DFT results

Formula  Symmetry  Functional  Atomic volume [A^3/atom]  experiment
Ga<sub>2</sub>Y<sub>3</sub>Ge<sub>2</sub>  #71  r²SCAN  22.0  -
IrTa3O9  P6322  r²SCANh  11.5  -
Tc<sub>5</sub>Ta<sub>2</sub>Ge<sub>2</sub>  #139  r²SCAN  14.9  -
ClF<sub>8</sub>P  #54  r²SCAN+rVV10  12.5  -
CsReO4  I41/a  r²SCANh  21.4  -
TiHfPb<sub>2</sub>O<sub>6</sub>  #7  r²SCAN  13.6  -
RuPo<sub>2</sub>  #58  r²SCAN  26.0  -
Hg<sub>2</sub>NaKSb<sub>2</sub>Te<sub>6</sub>  #31  r²SCANh  38.3  -
Bi<sub>2</sub>Mg<sub>2</sub>Ba  #164  r²SCAN  34.2  volume 33.63 Å³/atom (diffraction)
Mo<sub>3</sub>Ta<sub>2</sub>Sc<sub>2</sub>Ca<sub>3</sub>O<sub>20</sub>  #15  HSE  12.2  -
SnBeLi<sub>2</sub>Te<sub>4</sub>  #7  r²SCAN+rVV10  29.3  -
Bi<sub>2</sub>SnNa<sub>3</sub>  #42  r²SCAN+rVV10  27.4  -